r²SCAN run on Nb3Pt4Al2 [C2/m, #12] finished: incompressibility = 223 GPa
r²SCAN+rVV10 run on Ba2NiPt [R3m, #160] finished: incompressibility = 25 GPa
r²SCAN run on cubic Sc2O3 [Ia-3] finished: incompressibility = 182 GPa; vs expt.: bulk modulus 188 GPa (isothermal)
r²SCAN run on CaVO2(PO4) [P2_1/c, #14] finished: incompressibility = 91 GPa
r²SCAN run on Ca2Pt2Sn [Immm, #71] finished: incompressibility = 87 GPa
r²SCAN run on Sc4HfIn5 [P4/mmm, #123] finished: incompressibility = 79 GPa
r²SCAN+rVV10 run on TeS [P1] finished: incompressibility = 21 GPa
r²SCAN run on Ta4GeB [P4/mcc, #124] finished: incompressibility = 232 GPa
r²SCAN run on Hf2NbC2 [C2/c, #15] finished: incompressibility = 196 GPa
r²SCAN run on Y5PtAg4 [P4/mmm, #123] finished: incompressibility = 79 GPa
r²SCAN run on Pt2AgIn4 [R-3m, #166] finished: incompressibility = 83 GPa
r²SCAN run on CaPtSb [Pnma] finished: incompressibility = 91 GPa
r²SCAN run on ScZrAu4 [P4/mmm, #123] finished: incompressibility = 147 GPa
r²SCAN run on Sr3Pd2As4 [C2/m, #12] finished: incompressibility = 66 GPa
r²SCAN+rVV10 run on Si(SO4)2 [C2/m, #12] finished: incompressibility = 28 GPa
r²SCAN run on CaHfPd6 [P4/mmm, #123] finished: incompressibility = 138 GPa
r²SCAN run on MgAg3Au2 [Cmmm, #65] finished: incompressibility = 108 GPa
r²SCAN run on NiCo3Cr8S16 [R3m, #160] finished: incompressibility = 91 GPa
r²SCAN run on Sr2Ni2Ga3 [C2/m] finished: incompressibility = 67 GPa
r²SCAN run on Ti2Rh3In2 [R-3m, #166] finished: incompressibility = 148 GPa
r²SCAN+rVV10 run on PtO2(O2) [C2/m, #12] finished: incompressibility = 46 GPa
r²SCAN run on Zr2SiSb3 [P-4m2, #115] finished: incompressibility = 101 GPa
r²SCAN+rVV10 run on Y6Te3SeS2 [C2/m] finished: incompressibility = 79 GPa
r²SCAN+rVV10 run on BaAuAs [P6_3/mmc, #194] finished: incompressibility = 61 GPa
r²SCAN run on Nb3C [Pmmn, #59] finished: incompressibility = 206 GPa
r²SCAN run on Mo5Pt4 [I4/mmm, #139] finished: incompressibility = 278 GPa
r²SCAN run on ScTaNi2Pt4 [Pmm2] finished: incompressibility = 218 GPa
r²SCAN run on TiTaPt2 [Cmmm] finished: incompressibility = 237 GPa
r²SCAN run on Mg2PdGa3 [P63/mmc] finished: incompressibility = 89 GPa
r²SCAN run on NpO2 [Fm-3m] finished: incompressibility = 212 GPa; vs expt.: bulk modulus 200 GPa (fluorite, high-pressure X-ray diffraction)
r²SCAN+U run on TlMo6O17 [P-3m1, #164] finished: incompressibility = 65 GPa
r²SCAN run on ScPdGa2 [Cmcm, #63] finished: incompressibility = 118 GPa